First-principles data

With MACE-MPA-0 (machine-learned potential), we obtain for tetragonal Sr$_{2}$InO$_{3}$H (I4mm, No. 107) an E$_{form}$ of -1.94 eV/atom.

With GGA-PBEsol, we obtain for MgZn2O3 (I-4m2) a computed energy gap of 1.37 eV. In experiments on MgZn2O3 (alloy, P63mc), the band gap is 3.99 eV (film, optical transmission).

Calculations on Cs2PdTe2 (Immm) with MS1 yield a direction-averaged hole mass m$_{h}$ (harmonic mean) of 0.827 m0.

With DFT-LDA, we obtain for rhombohedral Lu$_{2}$RuNi$_{3}$ (R$\bar{3}$m, No. 166) a density of states within about 0.2 eV of the Fermi energy of 0.955 states/eV per atom.

With WC, we obtain for trigonal TiNb$_{2}$AlC$_{2}$ (P3m1, No. 156) a computed energy gap of 0.00 eV.

Calculations on Ca3W2P6 (I4/mmm) with GGA-PBEsol yield a V/N of 21.8 Å³/atom.

Calculations on monoclinic La$_{2}$YFe$_{3}$Si$_{6}$ (C2/m, No. 12) with PET-OMat-S (machine-learned potential) yield a G$_{VRH}$ of 51.80 GPa, a VRH Young's modulus of 133.8 GPa, an ω$_{max}$(Γ) of the simulation cell of 362.1 1/cm, a mixing energy relative to LaFeSi$_{2}$ and YFeSi$_{2}$ in the R$\bar{3}$m structure of 12.25 meV atom⁻¹, a Poisson's ratio ν$_{H}$ in the Hill approximation of 0.292 and a longitudinal wave speed c$_{L}$ in a polycrystal of 5.655 km/s.

With r²SCAN, we obtain for CaMg2Ag2 (I4/mmm) (+2% biaxial strain in the (100) plane, other dimensions held) a lowest zone-center optical phonon frequency (negative if imaginary) of 77.33 1/cm.

With r²SCAN, we obtain for monoclinic NiPt$_{2}$Au$_{9}$ (C2/m, No. 12) ((001) biaxial strain, ε = -1.5%) a lowest zone-center optical phonon frequency (negative if imaginary) of 29.36 1/cm.

With GGA-PBEsol, we obtain for cubic MgAl$_{3}$O (Pm$\bar{3}$m, No. 221) an E$_{form}$ of -0.31 eV/atom.

With rVV10, we obtain for rhombohedral SnVS$_{4}$ (R3m, No. 160) a V/N of 20.5 Å³/atom.

Calculations on LaZnSi (P4/nmm) with PET-OMAD-S (machine-learned potential) yield a lowest zone-center optical phonon frequency (negative if imaginary) of 70.85 1/cm.

With rVV10, we obtain for monoclinic Sn$_{2}$PtS$_{3}$Se$_{3}$ (Cm, No. 8) a computed energy gap of 0.51 eV.

Calculations on tetragonal Ti$_{2}$Co$_{3}$NiAl$_{6}$ (I4mm, No. 107) (at p = 3 GPa) with r²SCAN yield a ΔV/V$_{0}$ of -1.808 %.

Calculations on HfZrSn2Te8 (I-4m2) with MACE-MPA-0 (machine-learned potential) yield a lowest zone-center optical phonon frequency (negative if imaginary) of -26.04 1/cm.

Calculations on rhombohedral BaSb$_{2}$Al$_{2}$O$_{7}$ (R32, No. 155) (+1.2% [11$\bar{2}$0] uniaxial strain) with r²SCAN yield a lowest zone-center optical phonon frequency (negative if imaginary) of 48.83 1/cm, a direction-averaged optical dielectric constant of 3.250 and a long-wavelength refractive index n$_{∞}$ averaged over polarisation directions of 1.803.

Calculations on tetragonal Sc$_{2}$Hf$_{2}$O$_{5}$Se$_{2}$ (I4/mmm, No. 139) with GGA-PBEsol yield a V/N of 15.8 Å³/atom.

Calculations on orthorhombic YGeNO$_{2}$ (Imma, No. 74) with GGA-PBEsol yield an electron effective mass m* of 0.74 m0.

Calculations on tetragonal In$_{4}$AuSb$_{5}$ (I$\bar{4}$, No. 82) with r2SCAN+D3(BJ) yield an E$_{form}$ of -0.08 eV/atom.

Calculations on tetragonal V$_{3}$Mo$_{2}$Rh (P4/mmm, No. 123) with GGA-PBEsol yield a bulk modulus of 243 GPa.

Calculations on cubic Ra$_{2}$YMoO$_{6}$ (Fm$\bar{3}$m, No. 225) with r²SCAN yield an E$_{form}$ of -3.00 eV/atom.

Calculations on In2Ga3AsBi4 (Imm2) with EV93 yield a density of states within about 0.2 eV of the Fermi energy of 0.068 states/eV per atom.

Calculations on tetragonal ordered Mg$_{0.5}$Hg$_{0.5}$C$_{2}$N$_{2}$S$_{2}$ (I$\bar{4}$, No. 82) with GGA-PBEsol yield a lowest zone-center optical phonon frequency (negative if imaginary) of 35.10 1/cm.

With DFT-LDA, we obtain for rhombohedral Na$_{2}$LiInBr$_{6}$ (R3, No. 146) an E$_{form}$ of -1.64 eV/atom.

Calculations on cubic HfPtSi (F$\bar{4}$3m, No. 216) (at p = 2.5 GPa) with HSE yield a computed min. direct gap of 2.745 eV.

With HSE, we obtain for tetragonal CoAuIn$_{4}$ (P4/mmm, No. 123) (remark: without LO-TO splitting) a highest Γ-point phonon frequency of 196 1/cm.

With r²SCAN, we obtain for orthorhombic SrMgGe (Pnma, No. 62) a bulk modulus of 44 GPa.

Calculations on orthorhombic Ge$_{3}$Al$_{5}$ (Cmmm, No. 65) with GGA-PBEsol yield a lowest zone-center optical phonon frequency (negative if imaginary) of 25.17 1/cm.

With GGA-PBEsol, we obtain for MgZn2Se3 (Cmc21) (on the lattice of MgZn2S3) a lowest zone-center optical phonon frequency (negative if imaginary) of 19.14 1/cm, a direction-averaged optical dielectric constant of 6.233 and a long-wavelength refractive index n$_{∞}$ averaged over polarisation directions of 2.497.

With HISS, we obtain for rhombohedral InGa$_{2}$BP$_{4}$ (R3m, No. 160) ((0001) biaxial strain, ε = -0.5%) a computed energy gap of 1.29 eV.

Calculations on Ti3TaNb2W3Al3 (Cmm2) with HSE12s+SOC yield a density of states within about 0.4 eV of the Fermi energy of 0.412 states/eV per atom and a mixing energy relative to TiNbWAl and TiTaWAl in the P4mm structure of 0.610 meV atom⁻¹.

With HSE, we obtain for orthorhombic ordered In$_{0.25}$Ga$_{0.75}$P$_{0.75}$As$_{0.25}$ (Amm2, No. 38) (-1% [001] uniaxial strain) a V/N of 22.2 Å³/atom.